{"formula": "Al₂InScN₄", "sg": "C2/m", "xc": "GGA-PBEsol", "formation energy [eV/atom]": -1.07}
{"formula": "β-TeO₃", "case": "at 4 GPa", "xc": "HSE06+BSE", "refractive index at 589 nm with excitons": 2.210}
{"formula": "ZnCd₅S₅Se", "sg": "P3m1", "xc": "r²SCAN", "theoretical band gap [eV]": 1.62}
{"formula": "MgCaAsH", "sg": "P4/nmm", "xc": "HSE", "formation energy [eV/atom]": -0.85}
{"formula": "Ga₈SbP₇", "sg": "F4̄3m", "xc": "GGA-PBEsol", "volume [Å³/atom]": 21.1}
{"formula": "SnMgPbSe₃", "sg": "Imm2", "xc": "LDA", "formation energy [eV/atom]": -0.70}
{"formula": "K5AuO2S", "sg": "P4/mmm", "xc": "MACE-MPA-0+D3(BJ) (machine-learned potential)", "lowest optical phonon at the zone centre (negative if imaginary) [cm⁻¹]": 54.38}
{"formula": "TlPN₂", "sg": "Fd3̄m", "case": "lattice fixed to that of CsPN₂", "xc": "SCAN", "theoretical smallest direct gap [eV]": 1.223}
{"formula": "Ge2TiNbO6", "sg": "R3", "xc": "HSE", "remark": "doubtful: a missing or small moment may come from starting with too little spin, or none", "density of states within about 0.2 eV of the Fermi level [states/eV per atom]": 0.362}
{"formula": "AgScSe₂", "sg": "R3m", "case": "[0001] axis strained by +3%, remaining dimensions unchanged", "xc": "r²SCAN+D3(BJ)-ATM", "theoretical smallest direct gap [eV]": 1.619}
{"formula": "D03 Fe₃Ge", "case": "uniaxially strained by +1.2% along [111]", "xc": "r²SCAN+rVV10", "volume [Å³/atom]": 11.8, "lab value": "unstrained Fe3Ge (P63/mmc): volume 12.21 Å³/atom (diffraction)"}
{"formula": "3C-AlN", "xc": "optB88-vdW", "volume [Å³/atom]": 10.8, "lab value": "AlN (P63mc): volume 10.43 Å³/atom (diffraction)"}
{"formula": "PtCaGe", "sg": "Imm2", "case": "at 4.5 GPa", "xc": "r²SCAN", "lattice constant a [Å]": 4.297, "lattice constant b [Å]": 7.156, "lattice constant c [Å]": 7.389, "density [g/cm³]": 8.999, "mean distance to the nearest neighbour [Å]": 2.666, "shortest distance from Pt to its first shell of neighbours [Å]": 2.505}
{"formula": "AlV₃", "sg": "P4/mmm", "case": "under biaxial strain of -1.6% in the (100) plane", "xc": "LDA", "density of states within about 0.2 eV of the Fermi level [states/eV per atom]": 0.789, "mean Fermi velocity [10⁵ m/s]": 2.622}
{"formula": "In3BSbAs3", "sg": "R3m", "xc": "GGA-PBEsol", "elastic constant C33 [GPa]": 132.4, "elastic constant C44 [GPa]": 26.42, "Poisson's ratio (Hill average)": 0.287, "Vickers hardness (empirical estimate) [GPa]": 4.583, "longitudinal speed of sound in a polycrystal [km/s]": 4.224, "transverse speed of sound in a polycrystal [km/s]": 2.309}
{"formula": "CsPSSe2", "sg": "Immm", "case": "-1.6% uniaxial strain along [100]", "xc": "HSE", "remark": "without LO-TO splitting", "highest zone-center phonon [cm-1]": 529}